Computed values

According to GGA-PBE, Fe2PtPdNi8 (space group #6) (under uniaxial strain of -4.5% in the [001] direction, other dimensions fixed) has a net spin moment of 0.9 μB/atom.
At the GW (G₀W₀@PBE) level, Ga3P2As (space group #156) shows a calculated Eg of 1.8 eV.
According to GW (G₀W₀@PBE), zincblende CuCl (space group #216) has a calculated Eg of 1.2 eV. When it is measured, the band gap is 3.4 eV (4 K).
According to GGA-PBEsol, MnFe3 (space group #10) has a net spin moment of 1.8 μB/atom.
At the r²SCAN level, Ir3NiGeSi3 (space group #6) shows a mean density of states in a window of roughly ±0.2 eV centred on EF of 0.240 states/eV per atom.
At the PBE+D3(BJ) level, ordered NbS1.5Se0.5 (space group #156) (under biaxial strain of +1% in the (0001) plane) shows a mean atomic volume of 20 Å³ per atom.
According to GGA-PBEsol, NaIO2Br2 (space group #63) has a mass per unit volume of 3.631 g/cm³, an average distance from each atom to its closest neighbor of 2.195 Å, a cell parameter a of 9.018 Å, a b of 7.767 Å and a mean radius of the first coordination shell around the bromine site of 2.727 Å.
According to PET-MAD-S 1.6 (machine-learned potential), pre-perovskite PbTiO3 (space group #87) (under biaxial strain of +2.25% in the (001) plane) has a strain-induced change in total energy of 4.012 meV per atom and a mean in-plane stress σ∥ (positive = tensile) of 1.837 GPa.
According to r²SCAN, Mg2TiSiO6 (space group R-3) (R-3 order with 100% unlike pairs) has a ΔHf of -3.1 eV/atom.
According to PET-OMAD-S (machine-learned potential), InBi (space group Pmmn) (-2% biaxial strain in the (001) plane) has a minimum optical phonon frequency ω_min at the Γ point (imaginary modes negative) of 16.39 1/cm.
At the LDA level, CrCo3Tl2Se4 (space group #115) (shear strain of +2.4% between the [110] and [001] directions) (remark: doubtful) shows a net spin moment of 0.4 μB/atom.
According to r²SCAN, Pt3NiGeSi3 (space group Pm) (+2% uniaxial strain along [001]) has a cell parameter a of 5.489 Å, a b of 3.531 Å, a unit-cell edge length c of 6.092 Å, a mass per unit volume of 11.26 g/cm³, an average distance from each atom to its closest neighbor of 2.407 Å and a shortest Ge nearest-neighbour distance of 2.435 Å.
At the GGA-PBE level, Cu2InGaO4 (space group Pnnm) shows a cell parameter a of 5.548 Å, a b of 11.60 Å, a unit-cell edge length c of 3.186 Å, a mass per unit volume of 6.082 g/cm³, an average distance from each atom to its closest neighbor of 1.920 Å and a shortest Cu nearest-neighbour distance of 1.858 Å.
At the PBE+D3(BJ) level, ScSbSe2Te (space group #160) shows an incompressibility of 38 GPa.
At the GGA-PBEsol level, FeTeSe (space group #31) (remark: doubtful: the gap is so narrow that the bands may be inverted) shows an electron effective mass m* of 1.23 m_e.
At the GGA-PBEsol level, CsGeClI2 (space group #47) shows a ΔHf of -1.1 eV/atom.
At the GFN1-xTB (tight binding) level, BN (space group #187) (shear strain of +0.75% between the [1-100] and [0001] directions) shows a strain-induced change in total energy of -0.001 meV per atom and a shear stress component of 0.002 GPa.
At the vdW-DF2 level, TaTe2 (space group #166) (remark: without LO-TO splitting) shows a top zone-centre optical mode of 187 1/cm.
At the PET-MAD-S 1.6+D3(BJ) (machine-learned potential) level, ordered In0.125Ga0.875Sb (space group #156) (remark: without LO-TO splitting) shows a top zone-centre optical mode of 228 1/cm.
At the LAK level, a nanosheet of PtSe2 (uniaxial strain of -0.5% in the sheet plane, transverse to the shortest primitive vector) shows an ionization energy of 6.0 eV.
According to r²SCAN, ZrTaTi2Si4 (space group #47) has a mass per unit volume of 6.356 g/cm³, an average distance from each atom to its closest neighbor of 2.621 Å, a cell parameter a of 3.673 Å, a b of 4.508 Å, a unit-cell edge length c of 7.577 Å and an average distance from the Ta site to its 12 nearest neighbors of 2.808 Å.
At the MACE-MPA-0+D3(BJ) (machine-learned potential) level, ordered Cd0.5Zn0.5O (space group #186) shows a ΔHf of -1.3 eV/atom.
According to GGA-PBE, LaSc2BO6 (space group #155) has a hole effective mass (harmonic mean over directions) of 1.661 m_e.
At the GGA-PBE level, Pt6ZnSn (space group P4/mmm) shows a cell parameter a of 5.648 Å, a unit-cell edge length c of 3.997 Å, a mass per unit volume of 17.64 g/cm³ and an average distance from each atom to its closest neighbor of 2.793 Å.